First-principles data

MACE-MPA-0 (machine-learned potential) gives MgGeO3 (space group R32) (remark: without LO-TO splitting) a top optical phonon of 670 cm-1. In experiments on MgGeO3 (R-3), the highest zone-centre phonon is 719 cm⁻¹ (powder, 293 K, Raman spectroscopy).

LDA gives manganese bromide (MnBr$_2$) (space group C2/m, no. 12) a largest spin moment on one atom of 4.481 μB. In the lab, MnBr2 (trigonal, P-3m1) shows an ordered moment of 5 μB (for Mn, 1.35 K).

r2SCAN gives MgZn2O3 (space group P3m1) (+1.5% biaxial strain in the (0001) plane) an energy relative to the unstrained cell of 3.334 meV/atom and a mean in-plane stress, positive in tension of 2.988 GPa.

HSE03 predicts that argutite (germania) has a calculated band gap of 3.15 eV. When GeO2 (P42/mnm) is measured, the band gap is 4.68 eV (rutile, 10 K, optical absorption).